First-principles data

Crystal; Space group; System; Theory; Remark; Result; experimental value
HgBaF4; R-3m, rhombohedral; -; PET-MAD-S 1.6 (machine-learned potential); -; "elastic tensor component C44 24.88 GPa; VRH Poisson's ratio 0.438"; -
1T-PdTe2; -; -; rev-vdW-DF2; -; "average DOS within approximately ±0.2 eV of the Fermi level 0.480 states/eV per atom; average band velocity magnitude at E_F 6.872 10⁵ m/s"; -
HfSe2; -; sheet; PBE; -; average in-plane Young's modulus of the sheet 65.45 N/m; -
ordered Ta0.4Nb0.6N; Amm2, orthorhombic; -; r2SCAN; doubtful: it includes the strain energy of another functional's geometry; E_form -1.37 eV atom⁻¹; -
B1 InP; -; -; PBEsol; -; bulk elastic modulus 85 GPa; bulk modulus = 130 GPa (NaCl, high-pressure phase, extrapolated to zero pressure, ADXD)
Mo4S2SeTe5; P3m1, trigonal; -; HSEsol; -; calculated E_gap 0.17 eV; -
TcOsO6; P4/mmm, tetragonal; ε_[001] = +0.5%, uniaxial; PBEsol; -; "lattice constant a 5.275 angstrom; cell parameter along the c axis 3.745 angstrom; D_calc 6.121 g cm⁻³; ⟨d_NN⟩ 1.866 angstrom; shortest Tc–neighbor distance in the first coordination shell 1.867 angstrom; longest Tc–neighbour distance in the first coordination sphere 1.872 angstrom"; -
SeSi3O8; C2, monoclinic; -; MACE-MPA-0 (machine-learned potential); without LO-TO splitting; highest Γ-point phonon frequency 1125 cm-1; -
ordered Ti0.5Zr0.5N; P-6m2, hexagonal; under biaxial strain of +3% in the (10-10) plane; LDA; -; "cell parameter along the c axis 5.383 angstrom; D_calc 6.410 g cm⁻³; ⟨d_NN⟩ 2.153 angstrom; shortest Ti–neighbor distance in the first coordination shell 2.127 angstrom; longest Ti–neighbour distance in the first coordination sphere 2.196 angstrom; strain along the (10-10) plane normal -1.632 %"; -
NiMg2; I4/mcm, tetragonal; pressure: 20 GPa; PBE; -; "average DOS within approximately ±0.4 eV of the Fermi level 0.362 states/eV per atom; H − H(P6222) 6.89 meV/atom"; -
S; P3_221, trigonal; -; PET-OMAD-S+D3(BJ) (machine-learned potential); -; average volume per atom 20.8 Å^3/atom; S (Fddd): volume = 25.52 Å³/atom (diffraction)
Cd3BeS3Se; R3m; +4.5% shear strain between [1-100] and [11-20]; r2SCAN; -; calculated min. direct gap 1.877 eV; -
In2CdGeO6; P-6m2, hexagonal; pressure: 15 GPa; PW91; -; average DOS within approximately ±0.2 eV of the Fermi level 0.084 states/eV per atom; -
CoCs2Se2; Ibam, orthorhombic; -; PBEsol; not the ground state; maximum site-projected spin moment 2.128 Bohr magnetons; -
Al3PAs2; Imm2, orthorhombic; ε_[100] = +1%, uniaxial; SCAN; -; calculated min. direct gap 1.968 eV; -
BaPbZr2O6; Pmm2; -; GW (G0W0@PBE); -; calculated min. direct gap 4.663 eV; -
Zn2Cd4Se3Te3; Cm, monoclinic; ε_[010] = -1.2%, uniaxial; PBE; -; average volume per atom 30.6 Å^3/atom; -
In2PAs; P-4m2; +3% biaxial strain in the (001) plane; PBE; -; "lattice constant a 4.420 angstrom; cell parameter along the c axis 5.873 angstrom; D_calc 4.855 g cm⁻³; ⟨d_NN⟩ 2.639 angstrom; shortest In–neighbor distance in the first coordination shell 2.625 angstrom; longest In–neighbour distance in the first coordination sphere 2.682 angstrom"; -
BP; P6_3/mmc, hexagonal; -; MS2; doubtful: the gap is so narrow that the bands may be crossed or inverted; calculated min. direct gap 0.297 eV; BP (F-43m): smallest direct gap = 4.25 eV (film, photo- and electroreflectance)
rock-salt BaTe; -; ε_[001] = +1.2%, uniaxial; PBE; -; "D_calc 4.895 g cm⁻³; ⟨d_NN⟩ 3.539 angstrom; shortest Ba–neighbor distance in the first coordination shell 3.539 angstrom; longest Ba–neighbour distance in the first coordination sphere 3.587 angstrom; mean transverse normal strain -0.143 %"; unstrained BaTe (Fm-3m): density = 5.13 g/cm³ (298 K)
β-MoSi2; -; under biaxial strain of +2.4% in the (0001) plane; PET-OMAD-S (machine-learned potential); -; lowest optical-branch frequency at the BZ center (negative for an imaginary mode) 178.3 cm-1; -
AlB3N3P; P3m1; -; PET-OMAD-S+D3(BJ) (machine-learned potential); doubtful: it relaxed to a cell whose proportions differ from the given one's by over 8%; E_form -0.20 eV atom⁻¹; -
NiPt3Si4; Pm, monoclinic; under biaxial strain of -2% in the (001) plane; PBEsol; -; "longest Ni–neighbour distance in the first coordination sphere 2.849 angstrom; strain along the (001) plane normal 2.100 %"; -
Ti5ZrN6; C2/m, monoclinic; ε_[100] = +0.5%, uniaxial; GFN1-xTB (tight binding); -; average volume per atom 9.3 Å^3/atom; -